DFT results

When Nb1 Se4 Zr1 (P2/m, monoclinic) is calculated with vdW-DF, the volume is 26.1 Å³ per atom.
When cubic perovskite CaZrO$_{3}$ is calculated with HISS, the volume is 13.7 Å³ per atom. Experiment gives CaZrO3 (Pm-3m) a volume of 12.99 Å³/atom (diffraction).
We ran GFN1-xTB (tight binding) on Al1 B1 Ga2 P4 (P3m1, trigonal) ((10-10) biaxial strain, ε = +1.5%) and found that its volume is 20.0 Å³ per atom.
We ran TM on PdAu3 (Fmmm) and found that its volume is 16.4 Å³ per atom.
We ran optB88-vdW on zincblende GaN (F-43m, cubic) and found that its volume is 11.7 Å³ per atom. When GaN (P63mc) is measured, the volume is 11.52 Å³/atom (diffraction).
When Ge5 Sn1 (P-4m2, tetragonal) is calculated with r²SCAN+rVV10, the volume is 24.5 Å³ per atom.
When Br1 I1 Mg4 N2 (R-3m, rhombohedral) is calculated with r²SCAN, the volume is 16.4 Å³ per atom.
When Mo2 S1 Se2 Te1 (R3m, rhombohedral) ((0001) biaxial strain, ε = -1.2%) is calculated with rVV10, the volume is 21.3 Å³ per atom.
We ran r²SCAN+rVV10 on Hf3 Se5 Te3 Zr1 (P3m1, trigonal) and found that its volume is 27.3 Å³ per atom.
We ran GGA-PBEsol on Al1 As6 Ga3 In2 (P-4m2, tetragonal) and found that its volume is 24.4 Å³ per atom.
When Mg4 S4 Te1 Zn1 (I-4, tetragonal) is calculated with HSE, the volume is 23.9 Å³ per atom.
We ran GGA-PBEsol on Cd1 Cu2 S2 Sn1 Te2 (Fmm2, orthorhombic) and found that its volume is 24.8 Å³ per atom.